First-principles data

HSE06 hybrid DFT gives triclinic dilithium tetraborate [P1̄, #2] a calculated minimum direct energy gap of 7.47 eV. Experimentally, Li2B4O7 (I41cd) has an optical gap of 7.3 eV (absorption edge).

HSE06 hybrid DFT predicts that chiolite (Al₃Na₅F₁₄) has a calculated minimum direct energy gap of 9.21 eV.

r2SCAN meta-GGA predicts that orthorhombic niobium dioxyfluoride [Pma2, #28] has a calculated minimum direct energy gap of 2.63 eV. In experiments on NbO2F (alloy, Pm-3m), the band gap is 3.29 eV (UV-vis diffuse reflectance).

HSE06 hybrid DFT gives LiCrS2 [P-3m1] a calculated minimum direct energy gap of 2.54 eV.